DFT results

## Ti6TlBi (Pm-3)
r2SCAN results
density: 7.76 g/cm³
energy above competing phases: 4 meV/atom
cohesive energy: 4.19 eV/atom
states at Fermi level: 0.76 per eV per atom

## orthorhombic SrGe2O5 (Cmce, orthorhombic)
r2SCAN results
electronic permittivity by r2SCAN: 3.62

## rhombohedral SrSn3Se4 (R-3m, rhombohedral)
optB86b-vdW results
density: 5.58 g/cm³
energy above competing phases: 30 meV/atom

## tetragonal NdGaSb2 (I-42d, tetragonal), temperature: 300
Boltzmann equation in PBEsol results
mean width of the phonons, as a share of their frequency, at 300 K by the Boltzmann equation in PBEsol: 1.82 %
share of the lattice thermal conductivity that is tunnelling between modes at 300 K by the Boltzmann equation in PBEsol: 7.50 %

## tetragonal WO3 (P4/nmm, tetragonal)
r2SCANh results
formation energy: -2.3 eV per atom
observed: WO3 (P21/c): formation enthalpy -842.9 kJ/mol

## SrNi2Sb2 (I4/mmm)
r2SCAN, with independent particles results
film's extinction coefficient k at 193 nm: 2.05
film's refractive index n at 193 nm: 1.89

## orthorhombic Ag3PTe4 (Pmn2_1, orthorhombic)
r2SCAN+rVV10 results
calculated band gap: 0.2 eV

## tetragonal SnO2 (P4_2/mnm, tetragonal), temperature: 300
Boltzmann equation in PET-MAD, on a structure that the potential relaxed and DFT didn't results
mean lattice thermal conductivity at 300 K by the Boltzmann equation in a learned potential: 44.70 W/(m K)
lattice thermal conductivity in its best direction at 300 K by the Boltzmann equation in a learned potential: 59.07 W/(m K)
lattice thermal conductivity in its worst direction at 300 K by the Boltzmann equation in a learned potential: 37.51 W/(m K)
ratio of the best direction's lattice thermal conductivity to the worst's at 300 K by the Boltzmann equation in a learned potential: 1.57
mean lattice thermal conductivity with one isotope of each element at 300 K by the Boltzmann equation in a learned potential: 47.35 W/(m K)
mean width of the phonons, as a share of their frequency, at 300 K by the Boltzmann equation in a learned potential: 0.70 %
observed: thermal conductivity 30.3 W/(m K) (ceramic, 311 K, 98% SnO2, bulk density 6.62 g/cm3)

## monoclinic Tb6As5 (C2/m, monoclinic)
r2SCAN results
volume: 26 Å³ per atom

## monoclinic Ti2NbC (C2/m, monoclinic)
r2SCAN results
phonon-limited resistivity at 300 K along the best direction in r2SCAN, with any correction for spin-orbit coupling: 25.91 μΩ cm

## monoclinic U2V2O11 (P2_1/c, monoclinic)
r2SCAN results
density: 5.18 g/cm³
energy above competing phases: 12 meV/atom
cohesive energy: 6.33 eV/atom
observed: U2V2O11 (monoclinic): density 5.6 g/cm³ (experimental density)

## stannite-type CuZn2GaS4
Boltzmann equation in r2SCAN+rVV10 results
share of the lattice thermal conductivity that is tunnelling between modes at 300 K by the Boltzmann equation in r2SCAN: 1.05 %
ratio of the best direction's lattice thermal conductivity to the worst's at 300 K by the Boltzmann equation in r2SCAN: 1.06
lattice thermal conductivity in its worst direction at 300 K by the Boltzmann equation in r2SCAN: 17.24 W/(m K)
mean width of the phonons, as a share of their frequency, at 300 K by the Boltzmann equation in r2SCAN: 1.91 %
mean lattice thermal conductivity in r2SCAN with dispersion forces at 300 K: 17.6 W/(m K)

## chalcopyrite CdSnP2 (I-42d, tetragonal), temperature: 900, bands: hse06, doping: 19
r2SCAN's bands fitted to HSE06's (with spin-orbit coupling) results
band gap of the bands used, in HSE06 with spin-orbit coupling, negative for an overlap: 1.19 eV

## Ti4N5 (I4/m)
phonons alone in PBEsol, at 300 K results
mean free path of electrons at 300 K: 4.9 nm

## Fe3InSi2 (P6/mmm)
r2SCAN results
density: 6.48 g/cm³
energy above competing phases: 114 meV/atom
cohesive energy: 4.38 eV/atom
states at Fermi level: 0.29 per eV per atom

## monoclinic Ca2Pt6Si (C2/m, monoclinic)
r2SCAN results
density: 13.40 g/cm³
energy above competing phases: 29 meV/atom
cohesive energy: 5.67 eV/atom
states at Fermi level: 0.31 per eV per atom